Calculated properties

DFT-r2SCAN run on Ta2W4Nb (space group R-3m, rhombohedral) (remark: doubtful: the average over energy may be far from the value at the Fermi level itself, and can even change the other way) finished: density of states within about 0.2 eV of the Fermi energy = 0.585 states/eV per atom
DFT-PBEsol run on Y2Hf2GeSi (space group P4mm, tetragonal) finished: density of states within about 0.2 eV of the Fermi energy = 0.832 states/eV per atom, Hill shear modulus = 48.38 GPa, aggregate Young's modulus Y (VRH) = 123.8 GPa, C11 = 140.1 GPa, C12 = 82.26 GPa, C13 = 53.30 GPa
DFT-PBEsol run on CoPd5 (space group P-62m) finished: a-axis lattice constant = 4.693 Å, cell parameter along the c axis = 4.428 Å, D_calc = 11.62 g cm⁻³, mean nearest-neighbour distance = 2.680 Å
DFT (LDA) run on beta-plumbic oxide (space group P4_2/mnm, tetragonal) finished: mean atomic volume = 14 Å^3/atom [observed: volume 13.87 Å³/atom (diffraction)]
DFT-r2SCAN run on SrZrAs2O8 (space group C2/m, monoclinic) finished: mean atomic volume = 15 Å^3/atom
rVV10 run on Nb2SnSe6 (space group P-3m1) finished: C33 = 47.90 GPa, C44 = 12.10 GPa, isotropic Poisson ratio (VRH) = 0.258
DFT-PBEsol run on beryllium monoxide (space group P4_2/mnm, tetragonal), +1.2% (100) biaxial strain finished: energy relative to the unstrained structure = 2.467 meV atom⁻¹, mean in-plane stress σ_∥ (positive = tensile) = 4.876 GPa
PET-OMAD-S (machine-learned potential) run on CsScGeBr6 (space group P312), +3% shear strain between [11-20] and [0001] finished: energy relative to the unstrained structure = 0.538 meV atom⁻¹, tangential stress = 0.145 GPa
DFT-HSE06 run on K2NaBi (space group F-43m, cubic) finished: D_calc = 3.639 g cm⁻³, mean nearest-neighbour distance = 3.582 Å, a-axis lattice constant = 8.272 Å, average distance from the Bi site to its 8 nearest neighbors = 3.582 Å
SevenNet-l3i5 (machine-learned potential) run on Sc2PtO2 (space group I4/mmm, tetragonal) finished: formation energy from the elements = -2.4 eV/atom
DFT-HSE06 run on Ag5In (space group P-62m, hexagonal) finished: density of states within about 0.2 eV of the Fermi energy = 0.235 states/eV per atom
DFT-PBEsol run on Ti3NiCu8 (space group P-3m1, trigonal) finished: density of states within about 0.4 eV of the Fermi energy = 0.704 states/eV per atom, Hill shear modulus = 25.28 GPa, aggregate Young's modulus Y (VRH) = 71.85 GPa, C11 = 198.1 GPa, C12 = 154.2 GPa, C13 = 97.43 GPa
DFT-r2SCAN run on Au2CdGeSeSTe2 (space group Cm, monoclinic) finished: mean atomic volume = 28 Å^3/atom
PET-OMAD-S (machine-learned potential) run on GaAlB2N4 (space group R3m, rhombohedral), -1% (0001) biaxial strain finished: orientation-averaged phonon thermal conductivity at 300 K = 51.95 W m-1 K-1, lattice thermal conductivity perpendicular to the c axis at 300 K = 66.26 W m-1 K-1, average lattice thermal conductivity of the isotopically pure crystal at 300 K = 54.80 W m-1 K-1
SevenNet-l3i5 (machine-learned potential) run on Sc6O (space group P-31m, trigonal) finished: mean atomic volume = 20 Å^3/atom
DFT-r2SCAN run on Zr3PdZn2 (space group P4/mmm) finished: a-axis lattice constant = 3.331 Å, cell parameter along the c axis = 9.950 Å, D_calc = 7.685 g cm⁻³, mean nearest-neighbour distance = 2.877 Å, mean Zr–neighbor distance (8 nearest neighbors) = 2.880 Å